Calculated properties

compound	symmetry	case	functional	result	observed
Sn5S3Se2	Imm2	-	PBE	cell volume per atom 26.4 Å³/atom	-
Ba3ZrHf2O9	Cmmm	-	MACE-MPA-0+D3(BJ) (machine-learned potential)	frequency of the lowest Γ-point optical mode (negative values denote imaginary frequencies) 80.47 cm-1	-
CrVS4	P-6m2	strained +2.25% in shear between [11-20] and [0001]	PBE+D3(BJ)	net magnetic moment μ 0.11 μB per atom	-
CdSb	Pbca	-	PBE	cell volume per atom 30.3 Å³/atom	volume = 28.46 Å³/atom (diffraction)